PBEsol gives Ba2PbSn2O7 [I4/mmm] (at 10 GPa) an atomic volume of 14 Å3/atom.
rev-vdW-DF2 gives hexagonal GaTe [P63/mmc] (at 4 GPa) an atomic volume of 27 Å3/atom. In the lab, GaTe (C2/m) at ambient pressure shows a volume of 29.94 Å³/atom (diffraction).
r2SCAN predicts that pyrite-type SiN2 has an atomic volume of 7 Å3/atom.
PET-OMAD-S (machine-learned potential) predicts that MgZnGaAl2 [I4mm] has an atomic volume of 18 Å3/atom.
rev-vdW-DF2 gives Ge3SiC4 [P-6m2] (under uniaxial strain of -2% in the [11-20] direction) an atomic volume of 15 Å3/atom.
PET-OMat-S (machine-learned potential) gives Fe5Al3 [Im-3m] an atomic volume of 12 Å3/atom.
PET-OMat-S (machine-learned potential) gives WTi2Al3 [Amm2] (+1.2% uniaxial strain along [001]) an atomic volume of 16 Å3/atom.
optB86b-vdW+U predicts that LaYCu2Si2 [P-3m1] has an atomic volume of 20 Å3/atom.
PBEsol gives MgZn3Te4 [P3m1] an atomic volume of 29 Å3/atom.
r²SCAN+SOC gives YRu12B6 [R-3m] an atomic volume of 12 Å3/atom.
PBEsol gives InGaAl2P2SbAs [Cm] (-3% biaxial strain in the (010) plane) an atomic volume of 23 Å3/atom.
PBEsol gives BaSr2CaZr2Ti2O12 [R3m] an atomic volume of 13 Å3/atom.
rVV10 predicts that C5H9NSe3S [P1] has an atomic volume of 13 Å3/atom.
rev-vdW-DF2 predicts that Sb4Te3 [R-3m] has an atomic volume of 32 Å3/atom. In the lab, it shows a volume of 31.50 Å³/atom (293 K, diffraction).
HSE06 predicts that GaAl4BAs6 [P3m1] has an atomic volume of 21 Å3/atom.
mBEEF predicts that NaCl-type HgSe (under 6 GPa pressure) has an atomic volume of 22 Å3/atom. As measured, HgSe (F-43m) at ambient pressure has a volume of 28.15 Å³/atom (diffraction).
r²SCAN+rVV10+SOC predicts that BaAgCuPb2 [P4/nmm] has an atomic volume of 26 Å3/atom.
PBEsol gives RhPdP [P4/nmm] an atomic volume of 14 Å3/atom.
PBEsol gives UFeSn [P-62m] (remark: doubtful) an atomic volume of 18 Å3/atom.
SevenNet-0+D3(BJ) (machine-learned potential) gives C6ClI2N3O6 [C2] an atomic volume of 19 Å3/atom.
r2SCAN predicts that CsKBi3 [Fmmm] has an atomic volume of 46 Å3/atom.
r²SCAN+D3(BJ) predicts that WSSe [P3m1] (P3m1 atomic arrangement with 33% mixed pairs) has an atomic volume of 19 Å3/atom.
PBEsol gives KAlSeTe [P2221] an atomic volume of 32 Å3/atom.
PBEsol gives CsPbBr3 [I4/mcm] an atomic volume of 39 Å3/atom. Measurements on CsPbBr3 (Pnma) find a volume of 39.66 Å³/atom (293 K, diffraction).